| crystal | symmetry | case | measured | theory | remark | result |
|---|---|---|---|---|---|---|
| Ca$_3$S$_2$Te | P-3m1, No. 164 | - | - | PBEsol | - | frequency of the lowest Γ-point optical mode (negative values denote imaginary frequencies) 95.98 cm-1; average lattice thermal conductivity at 300 K 5.706 W m⁻¹ K⁻¹; κ$_L$ (⊥ c, 300 K) 6.024 W m⁻¹ K⁻¹; κ$_L$,c(300 K) 5.070 W m⁻¹ K⁻¹; direction-averaged lattice contribution to the thermal conductivity at 300 K with every element isotopically pure 5.869 W m⁻¹ K⁻¹; average high-frequency dielectric constant 6.008 |
| lanthanum scandium oxide | R-3, No. 148 | - | LaScO3 (Pnma): band gap 6.0 eV (onset of optical conductivity) | DD-RSH-CAM | - | calculated electronic band gap 6.77 eV |
| AuNiSn$_4$ | P4/mmm, No. 123 | - | - | WC | - | density of states within about 0.4 eV of the Fermi energy 0.470 states/eV per atom |
| Co$_4$AlIn$_2$Ge | Pmmm, No. 47 | +1.5% equibiaxial strain in (001) | - | PBEsol | - | volume 13.4 Å3/atom |
| SrZn$_2$F$_6$ | P-31m, No. 162 | under uniaxial strain of -1% in the [1-100] direction | - | HSE06+BSE | - | electron–hole binding energy of the lowest direct excitonic state 1.744 eV; energy of the lowest optically active exciton 5.956 eV; real part of the complex refractive index at 589 nm with excitonic effects 1.522 |
| Ti$_6$Ga$_2$C | P4/mmm, No. 123 | under uniaxial strain of -1% in the [001] direction | - | LDA | - | calculated electronic band gap 0.00 eV |
| KNa$_2$Sb | Fm-3m, No. 225 | -1.6% equibiaxial strain in (001) | - | PBEsol | - | volume 27.9 Å3/atom |
| LaTaO4 | I41/amd | - | - | PBEsol | - | frequency of the lowest Γ-point optical mode (negative values denote imaginary frequencies) 78.09 cm-1; average lattice thermal conductivity at 300 K 5.108 W m⁻¹ K⁻¹; κ$_L$ (⊥ c, 300 K) 4.414 W m⁻¹ K⁻¹; κ$_L$,c(300 K) 6.496 W m⁻¹ K⁻¹; direction-averaged lattice contribution to the thermal conductivity at 300 K with every element isotopically pure 5.110 W m⁻¹ K⁻¹ |
| La2ZnHgHf2As6 | Pm | - | - | r²SCAN | - | ΔH$_f$ -1.02 eV atom⁻¹ |
| V$_2$Ag$_5$Au$_3$ | Amm2, No. 38 | - | - | SevenNet-0 (machine-learned potential) | doubtful: it relaxed to a cell whose proportions differ from the given one's by over 8% | aggregate shear-wave velocity V$_S$ 1.488 km s⁻¹; Debye temperature from elastic wave velocities 194.9 K |
| MgHg$_3$S$_4$ | P3m1, No. 156 | +4.5% shear deformation between [1-100] and [0001] | - | HSE06 | - | average nearest-neighbor distance 2.522 angstrom; minimum first-shell distance around Mg 2.464 angstrom; first-shell Mg bond distance (max.) 2.497 angstrom |
| InAl$_3$AsSb$_3$ | R3m, No. 160 | fixed GaAl$_3$AsSb$_3$ cell | - | GW (G₀W₀@r2SCAN) | - | calculated electronic band gap 0.68 eV |